Simulation summary

Task: estimate the DFT (LDA) result for 2H-tungsten(IV) selenide (P6_3/mmc).
Answer: electron effective mass 0.48 m0

Q: What does DFT-PBE give for SnSi2O6 (C2)?
A: The electron effective mass is 0.61 m0.

Task: estimate the DFT-PBE result for GaAl2AsSb2 (Pm) (strained +0.75% in shear between [010] and [100]).
Answer: electron effective mass 0.05 m0

Q: What does DFT-PBE give for HgZnS2 (P63mc)?
A: The electron effective mass is 0.06 m0.

Task: estimate the GFN1-xTB (tight binding) result for a sheet of WMoS4 (+1% uniaxial strain in its plane, at right angles to a shortest lattice vector).
Answer: electron effective mass 0.48 m0

Task: estimate the rev-vdW-DF2 result for Sn8SSe4Te3 (Pm) (remark: doubtful).
Answer: electron effective mass 0.17 m0

Q: What does DFT (LDA) give for KYSn2O6 (I-42m)?
A: The electron effective mass is 0.30 m0.

Task: estimate the rev-vdW-DF2 result for LuGa2AlS6 (R3) (+4.5% biaxial strain in the (0001) plane, other dimensions held).
Answer: electron effective mass 0.15 m0

Task: estimate the DFT-r2SCAN result for Ba3ZrHf2O9 (P4/mmm).
Answer: electron effective mass 0.54 m0

Task: estimate the DFT-PBEsol result for Tl2SrPbI6 (C2/m).
Answer: electron effective mass 0.33 m0

Q: What does GLLB-SC give for Hf3Si3N8 (C2)?
A: The electron effective mass is 0.73 m0.

Task: estimate the DFT-PBE result for HfGeSi2O8 (I-4m2).
Answer: electron effective mass 0.38 m0

Q: What does DFT-PBE give for gamma-copper monoiodide (F-43m)?
A: The electron effective mass is 0.15 m0.
Experimentally, CuI (F-43m) has an electron mass of 0.3 m_e (quoted handbook value).

Q: What does r²SCAN+rVV10 give for GeSb2Se4 (R3m) (remark: doubtful: the gap is so narrow that the bands may be inverted)?
A: The electron effective mass is 0.65 m0.

Task: estimate the DFT-PBE result for a 2D sheet of cadmium difluoride (uniaxially strained by +0.8% along a shortest lattice vector).
Answer: electron effective mass 0.55 m0

Q: What does r²SCAN+rVV10 give for W2Mo2Se7Te (P3m1)?
A: The electron effective mass is 0.79 m0.

Q: What does DFT-r2SCAN give for SnGe5N8 (R-3m) (biaxially strained by -1.6% in the (11-20) plane)?
A: The electron effective mass is 0.23 m0.

Q: What does PBE+U give for PbZnSSe (P3m1)?
A: The electron effective mass is 0.38 m0.

Task: estimate the DFT-r2SCAN result for Hf3ZrO8 (P-4m2).
Answer: electron effective mass 1.07 m0

Task: estimate the LAK result for Cd4Si3GeN8 (P1).
Answer: electron effective mass 0.29 m0

Task: estimate the DFT-PBEsol result for Si2GeO6 (C2) (biaxially strained by -3% in the (001) plane).
Answer: electron effective mass 0.51 m0

Task: estimate the revTPSS result for cubic perovskite lead(II) zirconate.
Answer: electron effective mass 0.26 m0

Task: estimate the GLLB-SC result for WMo3S3Te5 (Pm) (pressure: 1 GPa) (remark: doubtful).
Answer: electron effective mass 0.59 m0

Q: What does DFT-r2SCAN give for LaBi2O4Cl (P4/mmm) (+1.5% shear strain between [110] and [001])?
A: The electron effective mass is 0.30 m0.